## Zn2Mg2SeTe3 in R3m, no. 160
PET-MAD-S 1.6 (machine-learned potential) results
mean atomic volume: 29.2 Å^3/atom

## B3N2P in I-4m2, no. 119
DFT (PBEsol) results
mean atomic volume: 7.6 Å^3/atom

## HfVPt2 in Imma, no. 74
DFT (r2SCAN) results
mean atomic volume: 16.4 Å^3/atom

## CaAgGa2Si in Imm2, no. 44
DFT (PBEsol) results
mean atomic volume: 18.9 Å^3/atom

## Zn2SiO4 in Fd-3m, no. 227
OFR2 results
mean atomic volume: 9.7 Å^3/atom
lab value: Zn2SiO4 (R-3): volume 12.46 Å³/atom (diffraction)

## Cu2HfP2 in P-3m1, no. 164, pressure: 2 GPa
optB88-vdW results
mean atomic volume: 15.3 Å^3/atom

## Co2AlGe2 in P-3m1, no. 164
DFT (PBEsol) results
mean atomic volume: 13.2 Å^3/atom

## HfSn2 in I4/mcm, no. 140
DFT (r2SCAN) results
mean atomic volume: 25.9 Å^3/atom